We ran DFT-LDA on eulytine (Bi4Si3O12) and found that its ΔEf is -2.3 eV/atom. We ran revPBE+D3 on C15 HfV2 in Fd-3m, No. 227 and found that its shear modulus of a randomly oriented polycrystal is 7.04 GPa, its polycrystalline elastic modulus E is 20.8 GPa, its aggregate Poisson's ratio is 0.478, its second-order elastic constant C11 is 170 GPa, its second-order elastic constant C12 is 152 GPa and its second-order elastic constant C13 is 152 GPa. As measured, it has a Poisson's ratio of 0.37 (300 K, ultrasonic), a C11 of 128 GPa (Laves C15, 200 K) and a C12 of 102 GPa (Laves C15, 200 K). We ran SCAN on LaRu4Sb12 in Im-3, No. 204 and found that its shear modulus of a randomly oriented polycrystal is 56.9 GPa, its polycrystalline elastic modulus E is 145 GPa, its aggregate Poisson's ratio is 0.276, its second-order elastic constant C11 is 215 GPa, its second-order elastic constant C12 is 54.4 GPa and its second-order elastic constant C13 is 54.4 GPa. In experiments on it, the C11 is 167.6 GPa (single crystal, 77 K, ultrasound). We ran revPBE+D3 on chalcopyrite LiGaTe2 and found that its calculated E_gap is 1.7 eV. Experiment gives it a band gap of 2.31 eV (chalcopyrite). When zircon-type GdVO4 is calculated with B3LYP (remark: in its own antiferromagnetic order), the magnetic moment is 0.0 μB per atom. When beta-Na2S2 in P63/mmc, No. 194 is calculated with optB88-vdW, the calculated smallest valence-to-conduction band separation at the same k-point is 1.17 eV. When SrBi2O6 in P-31m is calculated with vdW-DF-cx, the a-axis lattice constant is 5.595 angstrom and the unit-cell parameter c is 5.338 angstrom. Measurements on SrBi2O6 (P-31m) find a = 5.541, c = 5.34 Å (diffraction). When BaB6 in Pm-3m, No. 221 is calculated with AM05, the shear modulus of a randomly oriented polycrystal is 134 GPa, the polycrystalline elastic modulus E is 310 GPa, the aggregate Poisson's ratio is 0.155, the second-order elastic constant C11 is 400 GPa, the second-order elastic constant C12 is 25.3 GPa and the second-order elastic constant C13 is 25.3 GPa. Experiment gives BaB6 (Pm-3m) a Young's modulus of 385 GPa (CaB6 type). We ran r2SCAN+rVV10 with independent particles and r2SCAN+rVV10's gap on NaCl-type BaSe (at the r2SCAN+rVV10 geometry) and found that its optical dielectric constant is 5.11. As measured, it has an electronic permittivity of 4.9 (rock-salt). We ran DFT-LDA on ScSI in Pmmn and found that its calculated smallest valence-to-conduction band separation at the same k-point is 1.45 eV. When LuAg2 in I4/mmm, No. 139 is calculated with AM05, the cell volume per atom is 20 Å^3/atom. We ran DFT-LDA on BaCuSeF in P4/nmm and found that its a-axis lattice constant is 4.114 angstrom and its unit-cell parameter c is 8.929 angstrom. In experiments on it, a = 4.239, c = 9.122 Å. When hexagonal CuSe is calculated with rVV10, the a-axis lattice constant is 4.059 angstrom and the unit-cell parameter c is 17.694 angstrom. In the lab, it shows a = 3.93, c = 17.22 Å (klockmannite). When MnP-type CoP is calculated with optB88-vdW, the cell volume per atom is 12 Å^3/atom. Experiment gives it a volume of 11.66 Å³/atom (diffraction). When Ba2B6O9(OH)4 in P21, No. 4 is calculated with vdW-DF3-opt2, the a-axis lattice constant is 6.805 angstrom, the lattice constant b is 8.719 angstrom, the unit-cell parameter c is 8.428 angstrom and the crystallographic angle β is 100.73 deg. We ran DFT (PBEsol) on β-pyrochlore CsOs2O6 and found that its longitudinal sound velocity is 5.82 km s⁻¹, its transverse sound velocity vt is 3.38 km s⁻¹ and its TD is 458 K. Measurements on it find a Debye temperature of 232 K (β-pyrochlore).